Computed values

We ran DFT-HSE06 on Ba2AgAs (Fm-3m) and found that its theoretical least direct gap is 0.83 eV. When PbPtO2 (Cmcm) is calculated with r²SCAN with the gap of HSE06, with independent particles, the film's extinction coefficient k at 248 nm is 1.31 and the film's refractive index n at 248 nm is 2.50. When Na3Bi4O4Cl7 (I4/mmm) (wavelength: 248, thickness: 2000, diameter: 80, bias: 5, gap: HSE06, bands: semilocal) is calculated with HSE06, with r²SCAN's spin-orbit correction, the theoretical band gap in the photodiode is 2.81 eV. We ran strained cells' levels (r²SCAN, without spin-orbit coupling) on Ag3Cu8AuO6 (C2/m) and found that its electrons' deformation potential is 4.6 eV. We ran DFT-r2SCAN on the (131) surface of CoNiPt (Cmcm) and found that its work function is 5.04 eV. When Hf2SnB2 (R-3m) is calculated with rev-vdW-DF2, the volume is 14.7 Å³ per atom. We ran HSEsol on Sn3GeS4 (R3) and found that its net magnetic moment is 0.00 μB per atom. When KSrSi2O6 (Fm-3m) is calculated with DFT-r2SCAN, the density is 4.76 g/cm³, the energy above competing phases is 398 meV/atom, the cohesive energy is 5.37 eV/atom and the states at Fermi level is 0.38 per eV per atom. When La3Sc2Ga3O12 (Ia-3d) is calculated with DFT-r2SCAN, the volume is 13.3 Å³ per atom. We ran DFT-r2SCAN on a (211)-oriented surface of Rb2WO3(TeO3) (P-43m) (remark: may be polar) and found that its surface energy is 0.65 J/m². We ran DFT-r2SCAN on Os4Ga2Al2Ge3 (P-4c2) and found that its bulk modulus is 201 GPa. When Bi2Ti2O7 (Fd-3m) is calculated with r²SCAN+rVV10, the density is 7.62 g/cm³, the energy above competing phases is 54 meV/atom and the cohesive energy is 5.61 eV/atom. We ran r²SCAN+D4 on HfBi (P4/nmm) and found that its spin polarisation of the current, negative for the minority spin is 0.00 %, its root-mean-square Fermi velocity is 6.04 10⁵ m/s, its plasma frequency along a is 4.87 eV, its plasma frequency along b is 4.87 eV, its plasma frequency along c is 3.31 eV and its lowest plasma frequency of any direction is 3.31 eV. When LiBaIrF6 (P21/c) is calculated with DFT-r2SCAN, the net magnetic moment is 0.00 μB per atom. We ran r²SCAN+rVV10 on Cu2ZnGe5P8 (C2) and found that its net magnetic moment is 0.00 μB per atom. We ran DFT-r2SCAN on a (110)-oriented surface of AgBO2 (Cc) (remark: may be polar) and found that its surface energy is 0.45 J/m². We ran PBEsol, with HSE06's band energies on NaHoTe2 (R-3m) (carriers: electrons) and found that its electron mobility from full matrix elements, along the best axis is 70 cm²/(V s), its electron mobility in the basal plane, where the crystal is tetragonal, trigonal or hexagonal is 70 cm²/(V s), its electron mobility along c is 58 cm²/(V s), its weighted electron mobility, the mobility times the density-of-states mass to the power 3/2 is 86 cm²/(V s), its momentum relaxation time of electrons is 17 fs and its size of the Seebeck coefficient with 10¹⁸ electrons per cm³, by that model is 490 μV/K. When Pt3AuInBi2Te (P3m1) is calculated with DFT-r2SCAN, the formation energy is -0.28 eV per atom. When Ag2WO4 (Pnnm) is calculated with r²SCAN with independent particles and HSE06's gap, the Abbe number is 20.2, the spread of the onset of absorption between polarisations is 0.07 eV, the electronic permittivity by independent particles is 4.75, the limiting solar efficiency of a film 500 nm thick is 0.5 % and the absorption coefficient at 589 nm is 0.00 per μm. We ran DFT-HSE06 on La3Au3Sb4 (I-43d) and found that its theoretical band gap is 0.91 eV. In the lab, La3Au3Sb4 (I-43d) shows a band gap of 0.15 eV (polycrystal, optical reflectivity). When Hf3VB8 (P6/mmm) is calculated with DFT (LDA), the shear modulus is 260 GPa and the Young's modulus is 597 GPa. We ran the bands' velocities (r²SCAN, with PBEsol's spin-orbit correction) on WRhPd (Imm2) (spin-orbit: if heavy) and found that its plasma energy in r2SCAN, with any correction for spin-orbit coupling is 6.21 eV. We ran Meep, on r²SCAN+U with the gap of HSE06 on LiCuO2 (C2/m) and found that its wire-grid extinction ratio at 248 nm is 25.2 dB and its wire-grid transmittance at 248 nm is 44 %. When CsMgInS3 (Cmcm) is calculated with vdW-DF3-opt2, the density is 3.78 g/cm³. We ran Boltzmann equation in PET-MAD, on a structure that the potential relaxed and DFT didn't on Sr5CaAs4 (Fdd2) (temperature: 300) and found that its share of the lattice thermal conductivity that is tunnelling between modes at 300 K by the Boltzmann equation in a learned potential is 32.63 %, its share of the heat-carrying phonons' scattering that is by four-phonon collisions at 300 K by the Boltzmann equation in a learned potential is 6.2 %, its free path beyond which half of the heat is carried at 300 K by the Boltzmann equation in a learned potential is 22.7 nm, its lattice thermal conductivity along a at 300 K by the Boltzmann equation in a learned potential is 1.02 W/(m K), its lattice thermal conductivity along b at 300 K by the Boltzmann equation in a learned potential is 0.98 W/(m K) and its lattice thermal conductivity along c at 300 K by the Boltzmann equation in a learned potential is 0.85 W/(m K). When CuGe2AsTe (P21/c) is calculated with r²SCAN+rVV10, the bulk modulus is 34 GPa. When Ag3Cd3GaTe6 (R3) is calculated with r²SCAN+rVV10, the net magnetic moment is 0.00 μB per atom. When Sr2ZrNbO6 (P21/c) is calculated with DFT-r2SCAN (remark: the magnetic order is undecided), the largest atomic moment is 0.16 μB, the magnetisation is 0.00 T, the size of the spin polarisation at Fermi level is 0.00 % and the lead of parallel spins over the best other order is -1 meV per magnetic atom. When a (101)-oriented surface of La3Ti2Ge2Si2N11 (P42bc) is calculated with DFT-r2SCAN (remark: may be polar), the surface energy is 1.70 J/m². We ran DFT-r2SCAN on Al2SiO5 (C2/c) and found that its net magnetic moment is 0.00 μB per atom. When chalcopyrite MgGeP2 is calculated with r²SCAN+rVV10, the density is 3.02 g/cm³, the energy above competing phases is 12 meV/atom and the cohesive energy is 3.64 eV/atom. Measurements on MgGeP2 (sphalerite, F-43m) find a density of 2.92 g/cm³ (298 K, X-ray). When HfTaCP (P-6m2) is calculated with DFT-PBEsol, the volume is 13.9 Å³ per atom.